First-principles data

According to DFT (PBEsol), CTaV in P$\bar{3}$m1, No. 164 has an average DOS within approximately ±0.2 eV of the Fermi level of 0.383 states/eV per atom.
In the lab, BiO4V (C2/c) shows a highest zone-centre phonon of 820 cm⁻¹ (powder, symmetric V-O stretching, Raman-active modes only, Raman spectroscopy). According to SevenNet-l3i5 (machine-learned potential), BiO$_{4}$V in Cmmm, No. 65 (remark: without LO-TO splitting) has a highest optical phonon frequency at Γ of 541 1/cm.
According to PBE+D3(BJ), NbSeTe in P6$_{3}$mc, No. 186 has a density ρ of 7.065 g cm⁻³, an average nearest-neighbor distance ⟨d$_{NN}$⟩ of 2.658 Å, a lattice constant a of 3.519 Å, a c-axis lattice parameter of 13.13 Å and a mean bond length between the Nb site and its 6 nearest neighbours of 2.693 Å.
At the DFT (PBEsol) level, a sheet of ordered In$_{0.5}$Ga$_{0.5}$S (remark: doubtful) shows a hole conductivity effective mass (directional harmonic mean) of 4.030 m0.
At the DFT (PBE) level, AlTa in R$\bar{3}$m, No. 166 shows an atomic volume of 17.4 A^3/atom.
According to SevenNet-0 (machine-learned potential), La2YLuO6 in Pm (-3.6% uniaxial strain along [010]) has an atomic volume of 15.4 A^3/atom.
As measured, unstrained O2Pb (P42/mnm) has a highest zone-centre phonon of 653 cm⁻¹ (Raman). At the DFT (PBEsol) level, alpha-O$_{2}$Pb in Pbcn, No. 60 (+1% biaxial strain in the (100) plane) (remark: without LO-TO splitting) shows a highest optical phonon frequency at Γ of 593 1/cm.
According to SevenNet-0 (machine-learned potential), EuPbTe2 in R-3m has an atomic volume of 35.7 A^3/atom.
According to DFT (PBE), B27 BFe has a maximum first-shell bond length around iron of 2.162 Å.
According to DFT (r2SCAN), Co$_{8}$MoNb$_{2}$Ti in P$\bar{4}$m2, No. 115 (+1% biaxial strain in the (100) plane) (remark: doubtful) has a net magnetic moment μ of 1.10 Bohr magnetons per atom.
According to PBE0@PBE, ordered Sn$_{0.25}$Si$_{0.75}$ in P$\bar{4}$m2, No. 115 has a calculated direct band gap of 1.574 eV.
According to DFT (PBE), a sheet of MoSTe (+2% uniaxial strain along a shortest lattice vector, other dimensions held) has an electron band mass of 0.64 m0.